{"formula": "Li2O", "sg": "Fm-3m", "observed": "volume 8.19 Å³/atom (diffraction)", "xc": "r²SCAN", "cell volume per atom [A^3/atom]": 8}
{"formula": "BaCu2HfS4", "sg": "#23", "case": "[100] axis strained uniaxially by +1.2%", "xc": "PBEsol", "cell volume per atom [A^3/atom]": 23}
{"formula": "Pt2CuAg5", "sg": "#139", "xc": "EAM (force field)", "cell volume per atom [A^3/atom]": 15}
{"formula": "Mg3CdZr4Zn4", "sg": "#107", "xc": "HSEsol", "cell volume per atom [A^3/atom]": 19}
{"formula": "CdHgZn3S5", "sg": "#160", "xc": "PET-OMat-S+D3(BJ) (machine-learned potential)", "cell volume per atom [A^3/atom]": 22}
{"formula": "In4C3", "sg": "#166", "xc": "BLYP", "cell volume per atom [A^3/atom]": 19}
{"formula": "RbYSnBr6", "sg": "#149", "xc": "PBEsol", "cell volume per atom [A^3/atom]": 39}
{"formula": "Al2PAs", "sg": "#166", "case": "biaxially strained by +0.8% in the (0001) plane", "xc": "r²SCAN", "cell volume per atom [A^3/atom]": 17}
{"formula": "In6NP4As", "sg": "#156", "case": "under an applied pressure of 2 GPa", "xc": "optPBE-vdW", "cell volume per atom [A^3/atom]": 25}
{"formula": "CaPd2SiAs", "sg": "#107", "xc": "LDA", "cell volume per atom [A^3/atom]": 17}
{"formula": "Cu2HgGeS2Te2", "sg": "#5", "case": "biaxially strained by +1% in the (010) plane", "xc": "LDA", "cell volume per atom [A^3/atom]": 23}
{"formula": "Al7P4SbAs2", "sg": "#1", "xc": "PBEsol", "cell volume per atom [A^3/atom]": 22}
{"formula": "Tl2Na2TiTe4", "sg": "#21", "xc": "HSE06", "cell volume per atom [A^3/atom]": 43}
{"formula": "CsRbLi2S2", "sg": "P4mm", "xc": "HSE06", "cell volume per atom [A^3/atom]": 25}
{"formula": "Ca3Hf2ZrN6", "sg": "#12", "xc": "HSE06", "cell volume per atom [A^3/atom]": 13}
{"formula": "Hf2V2C3N", "sg": "#47", "xc": "HSE06", "cell volume per atom [A^3/atom]": 11}
{"formula": "Mg2ZrAu4Ge", "sg": "P4/mmm", "xc": "SevenNet-0 (machine-learned potential)", "cell volume per atom [A^3/atom]": 19}
{"formula": "Pt2S2SeTe", "sg": "#1", "xc": "rVV10", "cell volume per atom [A^3/atom]": 21}
{"formula": "potassium hydrosulfide", "sg": "#11", "case": "biaxially strained by +2.4% in the (001) plane", "xc": "PET-OMAD-S (machine-learned potential)", "cell volume per atom [A^3/atom]": 23}
{"formula": "K2HfCl2I4", "sg": "#12", "case": "[001] axis strained uniaxially by +1.2%", "xc": "PBEsol", "cell volume per atom [A^3/atom]": 36}
{"formula": "Li2ReBr6", "sg": "#148", "xc": "r²SCAN+rVV10", "remark": "not the ground state", "cell volume per atom [A^3/atom]": 25}
{"formula": "BaCa2I2Br4", "sg": "#5", "xc": "PBEsol", "cell volume per atom [A^3/atom]": 38}
{"formula": "LuAl", "sg": "#221", "case": "[001] axis strained uniaxially by -1.6%", "xc": "r²SCAN+SOC", "cell volume per atom [A^3/atom]": 21}
{"formula": "WCo2", "sg": "#71", "xc": "PBEsol", "cell volume per atom [A^3/atom]": 12}